triclinic Sc2InAl2N5 [P-1] by HSE06 → calculated smallest direct gap 3.306 eV
monoclinic Y4CNS2 [P2/m] by MGGAC → calculated band gap 0.00 eV
Sr3LaRuZnO8 [Amm2], +0.8% biaxial strain in the (100) plane by HSE06 → calculated band gap 2.44 eV
monoclinic C2H6Ca [P21/c] by r²SCAN+D3(BJ) → formation energy -0.27 eV per atom
monoclinic Li4Ba2SrCaP4 [C2/m], uniaxial strain ε = -1.5% along [100] by r2SCAN → volume 22.8 Å³ per atom
tetragonal La4Ni6Rh2SiGe7 [I-42m] by SevenNet-0 (machine-learned potential) → volume 17.6 Å³ per atom
orthorhombic NiAgSn8 [C222] by LDA → density of states within about 0.2 eV of the Fermi level 0.442 states/eV per atom
Na2TaVS4 [P-62m] by r²SCANh (remark: doubtful: it includes the strain energy of another functional's geometry) → energy relative to the P-6m2 order -7.031 meV/atom
monoclinic C8H28F10N4O2Ti2 [P21/c], at 2.5 GPa by MS0 (remark: not the ground state) → largest spin moment on one atom 0.000 μB
fcc Ar [Fm-3m], +1.6% biaxial strain in the (111) plane by r²SCAN+D3(BJ) (remark: doubtful) → hole mass (harmonic mean over directions) 2.867 m_e
LaNbO4 [I41/amd] by PBEsol → shear modulus (Hill average) 34.99 GPa, Young's modulus (Hill average) 95.43 GPa, elastic constant C11 200.4 GPa, elastic constant C12 50.79 GPa, elastic constant C13 76.45 GPa
triclinic Sc2Si4O11 [P-1] by evGW@r²SCAN → calculated band gap 8.29 eV
orthorhombic Zr4Ga3Al [Pmm2] by r²SCAN+SOC → volume 19.4 Å³ per atom
monoclinic C10H24P2O4 [C2/m] by r²SCAN+D4 → electron effective mass 1.96 electron masses
Ba3Ti2MnO9 [P63/mmc] by PBE+U → formation energy -3.16 eV per atom
trigonal Hf2Ti2Cu3 [P3m1] by PBEsol → density of states within about 0.2 eV of the Fermi level 1.235 states/eV per atom
tetragonal BaLaFeO4 [I4mm] by PBEsol (remark: doubtful) → volume 13.9 Å³ per atom
orthorhombic TiTaIrNi5 [Pmm2] by OFR2 → calculated band gap 0.00 eV
monoclinic Fe2IrRh3Pt3 [Cm], (010)-plane biaxial strain: +1.5%, cell clamped out of plane by HSE06 (remark: not the ground state) → density of states within about 0.2 eV of the Fermi level 0.545 states/eV per atom, spin polarisation near the Fermi level -11.98 %, largest spin moment on one atom 3.657 μB
tetragonal NaF5 [I41/amd] by GW (G₀W₀@r²SCAN) → calculated smallest direct gap 2.262 eV, median energy of the optical transitions 2.625 eV
tetragonal MgCo2Ge [P4/mmm] by PBEsol → lowest optical phonon at the zone centre (negative if imaginary) 155.2 cm⁻¹
trigonal Mg3SiS2F6 [P-3m1] by SevenNet-l3i5+D3(BJ) (machine-learned potential) → shear modulus (Hill average) 24.84 GPa, Young's modulus (Hill average) 66.32 GPa, elastic constant C11 122.9 GPa, elastic constant C12 59.29 GPa, elastic constant C13 33.61 GPa, elastic constant C33 110.6 GPa
hexagonal Li2Ba2SbBi [P-6m2], +3% [0001]/[11-20] shear strain by r2SCAN → hole mass (harmonic mean over directions) 0.243 m_e, energy relative to the unstrained cell 2.457 meV/atom, shear stress 0.784 GPa
rhombohedral CdCrF6 [R-3] by PET-OMat-S (machine-learned potential) → volume 15.3 Å³ per atom; vs experiment: volume = 13.42 Å³/atom (diffraction)
tetragonal WFe2Ni [P4/mmm] by r²SCAN-L → density of states within about 0.2 eV of the Fermi level 0.553 states/eV per atom, mean Fermi velocity 3.333 10⁵ m/s, spin polarisation near the Fermi level -65.60 %, largest spin moment on one atom 1.335 μB
tetragonal Co2Pt2PdNi [P4mm], biaxially strained by +0.75% in the (001) plane by PBEsol+SOC → magnetic moment 0.90 μB per atom
Cu2InGa4 [C2/m], on the lattice of Ag2InGa4 by r2SCAN → density of states within about 0.2 eV of the Fermi level 0.362 states/eV per atom
Hf5Ge3 [P63/mcm], -1.5% biaxial strain in the (0001) plane by PBEsol → density of states within about 0.4 eV of the Fermi level 0.504 states/eV per atom, energy relative to the unstrained cell 10.13 meV/atom, mean in-plane stress, positive in tension -5.815 GPa
MnFe2PtNi2 [P4mm], +2% biaxial strain in the (001) plane, other dimensions held by PBEsol (remark: doubtful) → mean distance to the nearest neighbour 2.535 Å, shortest distance from Pt to its first shell of neighbours 2.667 Å, longest distance from Pt to its first shell of neighbours 2.713 Å
tetragonal Cd2PbSiAs4 [I-42m] by LDA (remark: doubtful: it includes the strain energy of another functional's geometry) → formation energy 0.02 eV per atom
tetragonal HfFeBC [P4/nmm] by PET-OMat-S (machine-learned potential) (remark: not the ground state) → bulk modulus 210 GPa
monoclinic C10H4F3NO2S [P21/c] by r²SCAN+D3(BJ) → lattice constant a 5.949 Å, lattice constant b 21.75 Å, lattice constant c 8.692 Å, density 1.876 g/cm³, mean distance to the nearest neighbour 1.266 Å, β of the conventional cell 125.3 °; vs experiment: a = 6.012 Å (single crystal, 120 K, single-crystal X-ray diffraction, on the paper's own axes)